How well do first-principles methods describe C5HN9O4 (P21/c)?

### Volume
| source | value | notes |
|---|---|---|
| r2SCAN+rVV10 | 11.55 Å³/atom | calculated |
| expt. | 12.03 Å³/atom | 100 K, diffraction |